DFT results

formula  space group  system  functional  cell volume per atom [A^3/atom]  measured
α-AgGaO2  R-3m  +2.25% biaxial strain in the (0001) plane  r2SCAN  12.5  unstrained AgGaO2 (Pna21): volume = 13.59 Å³/atom (293 K, diffraction)
AsTe  Fm-3m  -  SCAN  25.0  -
C6H6N4O2  P-1  +3% biaxial strain in the (001) plane  rVV10  9.3  unstrained C6H6N4O2 (P-1): volume = 9.31 Å³/atom (153 K, diffraction)
Fe5Sn  P4/mmm  -  MS1  13.0  -
AgAuZnSiS4  I-4  +1% biaxial strain in the (001) plane  r2SCAN  20.7  -
tetragonal scheelite bismuth vanadate  I41/a  -  r2SCAN  12.7  BiVO4 (Pbcn): volume = 13.51 Å³/atom (diffraction)
K2Te5  C2/m  -  r2SCANh  37.9  -
Pb2CdBr6  P-31m  -1.5% uniaxial strain along [11-20]  r2SCAN+rVV10  33.2  -
Mg3PN3  P63/mmc  at 1.5 GPa  PBEsol  12.9  -
In5GaAl2N2P6  Cm  -2% uniaxial strain along [001]  r2SCAN  20.8  -
Ga4AlInN6  Cmmm  -1.6% uniaxial strain along [001]  HISS  9.5  -
MoReTe4  P-6m2  at 2 GPa  rev-vdW-DF2  24.3  -
A15 V3Ge  Pm-3n  +1.5% uniaxial strain along [110]  PBEsol  13.1  unstrained V3Ge (Pm-3n): volume = 13.55 Å³/atom (diffraction)
scandium oxide  R3m  -  PBEsol  12.1  Sc2O3 (Ia-3): volume = 11.92 Å³/atom (diffraction)
PdCu  R-3m  -  PBEsol  13.1  PdCu (Pm-3m): volume = 13.34 Å³/atom (diffraction)
CrPS2  C2/m  -  HSE06  18.3  -
ordered AlP0.75As0.25  R3m  -  PBEsol  21.0  -
Ti5Co3  P4/mmm  at 12 GPa  PET-OMat-S (machine-learned potential)  13.0  -
NaGaTe2  P-4m2  -  r2SCAN  34.1  -
NiMoCl6  R-3  -  PBEsol  20.0  -
W3S2Se4  P3m1  -  rev-vdW-DF2  20.3  -
ordered InP0.5As0.5  P-4m2  -  GFN1-xTB (tight binding)  27.2  -
Sr2Zn3Al  P-6m2  -  r2SCAN  25.5  -
Rb4CuAgP2  Cm  -  HSE06  30.9  -
Ti2SnSe6  P-31m  -  rev-vdW-DF2  23.2  -
Ta2Mn3Al  Cmmm  +2.4% biaxial strain in the (001) plane  PBEsol  13.8  -
ordered Sn0.25Si0.25Ge0.5  Pmm2  -  PBEsol  24.8  -
BaSb3  P21/c  -  LDA  33.7  -
carbon tetraiodide  C2/c  at 8 GPa  LDA  25.7  -
La2Y3LuO9  P3m1  -3.6% uniaxial strain along [0001]  SevenNet-0 (machine-learned potential)  14.3  -
Zr3Ir2Cu  Cmmm  -1.5% uniaxial strain along [001]  PBEsol  17.1  -
Sn7S6Se  R-3  -  mBEEF  25.2  -